formula & space group & functional & V/N [Å³/atom] & lab value \\
\hline
Zr2N & P-3m1 & DFT-r2SCAN & 16 & - \\
CoPt2 & I4/mmm & MEAM (force field) & 14 & - \\
Zr3CP & Cmcm & DFT-PBEsol & 16 & - \\
SnGe & C2/m & MACE-MPA-0 (machine-learned potential) & 24 & - \\
zinc carbodiimide & I-42d & DFT-PBEsol & 13 & volume 13.16 Å³/atom (293 K, diffraction) \\
CaRhBi2 & P4/nmm & DFT-PBEsol & 25 & - \\
Al4NPAs2 & I-42m & DFT-HSE06 & 18 & - \\
Zr2O & Pnnm & r2SCAN+D3(BJ)-ATM & 16 & - \\
FeCo4 & P-3m1 & EAM (force field) & 11 & - \\
ordered HgS0.5Se0.5 & I-42d & DFT-PBEsol & 27 & - \\
Co4PdPt3 & Cm & EAM (force field) & 13 & - \\
Co4IrPtPd2Si4 & I-42m & MACE-MPA-0 (machine-learned potential) & 14 & - \\
nickel & Fm-3m & CHGNet 0.3.0 (machine-learned potential) & 11 & volume 10.94 Å³/atom (293 K, diffraction) \\
La10Co2InSn & I4/mmm & SG4 & 28 & - \\
Ti2CuPtAl4 & P4/mmm & DFT-r2SCAN & 15 & - \\
Y3AgZn2 & P4/mmm & DFT-r2SCAN & 23 & - \\